First-principles data

Ba2SrPbSe4 (P2/m, #10), +2.25% biaxial strain parallel to (001), zero out-of-plane strain by DFT (r2SCAN) → nearest-neighbor distance averaged over all atoms 3.236 Å, shortest Ba nearest-neighbour distance 3.325 Å, distance from Ba to its farthest first-shell neighbor 3.330 Å
ordered Hf0.5Ti0.5Nb4 (Cmmm, #65), +3% (010) biaxial strain by PET-MAD-S 1.6 (machine-learned potential) → lowest optical-branch frequency at the BZ center (negative for an imaginary mode) 34.59 cm^-1
Y3GaAlN5 (R3m, #160) by PET-OMat-S (machine-learned potential) → bulk modulus 119 GPa
CaSnTe2 (P4/mmm, #123) by DFT (r2SCAN) → lowest optical-branch frequency at the BZ center (negative for an imaginary mode) -40.68 cm^-1
Au3O (P-31m, #162) by hybrid DFT (HSE06) → calculated bandgap 0.00 eV
YSc5N6 (P-3m1, #164) by BEEF-vdW → mean atomic volume 12.1 Å3/atom
CsKRb2Mg4P4 (I4mm, #107), +2% biaxial strain parallel to (100), zero out-of-plane strain by DFT (r2SCAN) → lowest optical-branch frequency at the BZ center (negative for an imaginary mode) 58.58 cm^-1, average high-frequency dielectric constant 5.519, static refractive index n(0) averaged over directions 2.349
galena (PbS) (Fm-3m) by rVV10 → density 7.253 g/cm^3, nearest-neighbor distance averaged over all atoms 3.014 Å, a 6.029 Å, mean nearest-neighbour (NN) distance of sulfur for a coordination number of 4 3.014 Å [measured: density 7.5 g/cm³ (cubic), a = 5.97 Å (rock salt, 298 K)]
PtTe (R-3m, #166), +1.6% biaxial strain parallel to (0001), zero out-of-plane strain by HSE06+D3(BJ) → calculated bandgap 0.00 eV [measured: unstrained PtTe (R-3m): band gap 0 eV (a metal, no gap)]
ordered Ge0.75Si0.25 (P-4m2, #115) by DFT (r2SCAN) → a 3.968 Å, c-axis length 5.602 Å, density 4.630 g/cm^3, nearest-neighbor distance averaged over all atoms 2.419 Å, shortest Ge nearest-neighbour distance 2.410 Å, distance from Ge to its farthest first-shell neighbor 2.448 Å
tellurium dioxide (TeO2) (Fdd2, #43) by DFT-PBEsol (remark: doubtful: it relaxed to a cell whose proportions differ from the given one's by over 8%) → elastic Debye temperature θD 248.7 K [measured: TeO2 (tetragonal): Debye temperature 232 K (single crystal, calorimetric, low-temperature limit, from 0.06-0.28 K heat capacity, relaxation calorimetry)]
BaAl2Se2Te2 (Cccm, #66) by hybrid DFT (HSE06) → calculated bandgap 2.91 eV
FePtAgNi5 (P4/mmm) by DFT-PBEsol → E_f 0.06 eV atom⁻¹
In2NAs (P3m1, #156) by DFT (r2SCAN) → lowest optical-branch frequency at the BZ center (negative for an imaginary mode) 26.04 cm^-1
FePd2Cu (P4/mmm, #123), under uniaxial strain of -1.5% in the [001] direction by PBEsol+DMFT → largest long-lived d-shell local moment in the paramagnetic state 2.884 μB, largest instantaneous d-electron local moment 3.006 μB
AlAsO4 (P3121) by vdW-DF2 → calculated Eg (direct) 3.530 eV
Ta3Ru (Cmcm, #63) by mBEEF → mean atomic volume 16.2 Å3/atom
Zn6SeSTe4 (I222, #23) by PET-OMAD-S (machine-learned potential) → lowest optical-branch frequency at the BZ center (negative for an imaginary mode) 50.39 cm^-1
BaSrCuGe (R3m, #160) by DFT-PBEsol → lowest optical-branch frequency at the BZ center (negative for an imaginary mode) 64.79 cm^-1, basal-plane ρe-ph at room temperature 64.10 μΩ·cm, 300 K lattice-scattering resistivity along c 183.2 μΩ·cm, λ 0.412, electronic MFP λe (T = 300 K) 3.854 nm
NbMo2Pt (P4/mmm, #123) by DFT (r2SCAN) → DOS within ~0.2 eV of EF 0.953 states/eV per atom, average Fermi velocity 5.206 10⁵ m/s, intraband plasma frequency ωp (isotropic average) 7.132 eV, intraband plasma energy for polarisation parallel to the basal plane 7.140 eV, unscreened plasma frequency along c 7.116 eV, product of resistivity and electron mean free path, averaged over directions 5.891 10⁻¹⁶ Ω m²
NiAu2Zn3 (P4/mmm, #123) by DFT (r2SCAN) → DOS within ~0.2 eV of EF 0.335 states/eV per atom, unscreened plasma frequency along c 6.820 eV, product of resistivity and electron mean free path, averaged over directions 9.018 10⁻¹⁶ Ω m², ρλ perpendicular to the c-axis 8.132 10⁻¹⁶ Ω m², ρ × λ parallel to the c axis 11.53 10⁻¹⁶ Ω m²
Ge3PO4F3 (P1, #1) by SevenNet-0 (machine-learned potential) (remark: without LO-TO splitting) → highest-frequency Γ mode without LO–TO splitting 958 cm^-1
Ti2Ag3 (C2/m, #12) by SOGGA → mean atomic volume 16.3 Å3/atom
ordered InSe0.5S0.5 (Pmn21, #31) by r2SCAN+D3(BJ) → E_f -0.70 eV atom⁻¹
HfTi2AlB (P4/mmm, #123) by MS-B86bl → E_f -0.37 eV atom⁻¹
Na2AlGaTe4 (I-42m, #121) by DFT-PBEsol → bulk modulus 26 GPa
InAlAsBi (P2221, #17) by DFT-PBEsol (remark: without LO-TO splitting) → highest-frequency Γ mode without LO–TO splitting 315 cm^-1
Pb6SiO8 (F-43m, #216) by DFT (r2SCAN) → ε(0) 11.7
SnSi5 (I-4m2, #119), under uniaxial strain of +2.4% in the [110] direction by PET-OMAD-S (machine-learned potential) → directionally averaged lattice thermal conductivity κL at room temperature 30.37 W m-1 K-1, lattice thermal conductivity κ⊥ (normal to c) at room temperature 36.56 W m-1 K-1, Tr(κL)/3 at room temperature with zero isotopic mass variance 32.39 W m-1 K-1
IBrCl2 (P-1, #2) by r2SCAN+D3(BJ) → conduction-band effective mass 0.60 m0
BaSrCaFeO5 (Imm2) by r2SCAN+rVV10 (remark: doubtful: it includes the strain energy of another functional's geometry) → E_f -2.66 eV atom⁻¹
Nb3Se2 (I4/mmm, #139) by vdW-DF-cx (remark: doubtful: it includes the strain energy of another functional's geometry) → E_f -0.61 eV atom⁻¹